DFT results

FrPbF3 in Pm-3m; PBEsol; average ε_∞ 3.200; directionally averaged long-wavelength refractive index 1.789; birefringence n_∥ − n_⊥ relative to the optic axis 0.000
intermetallic HfTaNbAl9 in Fmm2, No. 42; r2SCAN; theoretical density 5.970 g/cm³; mean distance to the closest neighbouring atom 2.713 Å; lattice constant a 5.462 Å; lattice parameter b 8.644 Å; lattice parameter c 16.38 Å; average distance from the Hf site to its 12 nearest neighbors 2.851 Å
Li2ScTlS2Se2 in P1, -1.5% uniaxial strain along [010]; HSE06; lattice constant a 5.910 Å; lattice parameter b 5.793 Å; lattice parameter c 7.137 Å; theoretical density 4.043 g/cm³; mean distance to the closest neighbouring atom 2.489 Å; shortest Tl–X distance (X in the first shell) 2.554 Å
intermetallic CoRu3Sn8 in P422, No. 89; r2SCAN; mean atomic volume 19.2 Å3/atom
Ag1 Ge1 S2 Se1 in C2/m, No. 12, +3% biaxial strain parallel to (001), zero out-of-plane strain; v2-sregTM; DOS within ~0.2 eV of E_F 0.648 states/eV per atom
ordered BaMgSe0.5S1.5 in Pmm2, No. 25; HSE06; theoretical density 3.958 g/cm³; mean distance to the closest neighbouring atom 2.687 Å; lattice constant a 4.275 Å; lattice parameter b 5.083 Å; lattice parameter c 9.626 Å; mean shortest distance from S to any other atom 2.519 Å
MgGaAlSe2STe in P1; PBEsol; average ε_∞ 6.559; directionally averaged long-wavelength refractive index 2.561
Cu3 P1 S1 Se3 in Cm, No. 8; PET-OMat-S (machine-learned potential); lowest zone-center optical phonon frequency (negative if imaginary) 64.39 cm^-1
intermetallic NbCo2Cu in Fm-3m, No. 225, +1.5% isotropic strain within the (001) plane; r2SCAN (remark: without LO-TO splitting); highest phonon wavenumber at q = 0 (without LO–TO splitting) 247 cm^-1
ordered Cs0.5Rb0.5MgBi in P4mm, No. 99; PBEsol; maximum zone-centre vibrational frequency of the computational cell 239.6 cm^-1; ΔE_mix vs. P4/nmm CsMgBi and P4/nmm RbMgBi 2.657 meV atom⁻¹
Li2ZrI6 (lithium zirconium iodide) in R-3, No. 148; RS-DDH; theoretical min. direct gap 3.243 eV
ordered Hf0.5Zr0.5STe in P-3m1, No. 164, +0.5% isotropic strain within the (0001) plane; r²SCAN+rVV10 (remark: without LO-TO splitting); highest phonon wavenumber at q = 0 (without LO–TO splitting) 311 cm^-1
ordered Hf0.5Ti0.5PtW in Imm2, No. 44; r²SCAN+rVV10; formation enthalpy -0.33 eV/atom
Sr2AlNbO6 in Fm-3m, +3% uniaxial strain along [111]; r2SCAN; lattice constant a 7.834 Å; theoretical density 5.408 g/cm³; mean distance to the closest neighbouring atom 2.095 Å; shortest Sr–X distance (X in the first shell) 2.736 Å; longest center-to-vertex distance in the Sr coordination polyhedron 2.821 Å; average transverse strain -0.625 % [measured: unstrained Sr2AlNbO6 (Fm-3m): a = 7.786 Å (experimental cell edge)]
C3 Si2 Zr1 in P3m1, No. 156; r2SCAN (remark: doubtful); hole conductivity effective mass (directional harmonic mean) 1.001 m_0
PtS2 (platinum sulfide) in P63mc, No. 186, +0.8% isotropic strain within the (0001) plane; HSE06+D3(BJ); theoretical min. direct gap 1.865 eV
α-B in R-3m, No. 166, 10 GPa; PBEsol (remark: without LO-TO splitting); highest phonon wavenumber at q = 0 (without LO–TO splitting) 1237 cm^-1
Ge1 Mg1 N1 P1 in I212121, No. 24; HLE17; electron effective mass m* 0.19 m_0
intermetallic MoPt2 in I4/mmm, No. 139, in the TaPt2 lattice; mTASK; DOS within ~0.2 eV of E_F 0.736 states/eV per atom; average v_F 2.420 10⁵ m/s
Li2CaPbBr6 (lithium calcium lead bromide) in R3, No. 146; LDA (remark: doubtful: it includes the strain energy of another functional's geometry); formation enthalpy -1.74 eV/atom
ordered Sn0.625Si0.375 in Amm2, No. 38; PBEsol; mean atomic volume 28.7 Å3/atom
Cs2HgF5 in P4/mmm; HSE06 (remark: without LO-TO splitting); highest phonon wavenumber at q = 0 (without LO–TO splitting) 444 cm^-1
ordered Sr0.5Ca0.5F in R-3m, No. 166; PET-MAD-S 1.6 (machine-learned potential); elastic constant C44 28.98 GPa; ν_H 0.249; longitudinal sound speed in the polycrystalline material 5.308 km/s; aggregate shear-wave velocity V_S 3.070 km/s; elastic-constant Debye temperature T_D 356.6 K
Gd3ScO (gadolinium scandium oxide) in Pm-3m, No. 221, -1.2% isotropic strain within the (001) plane; r2SCAN (remark: not the ground state); magnetic moment per atom 4.88 μB per atom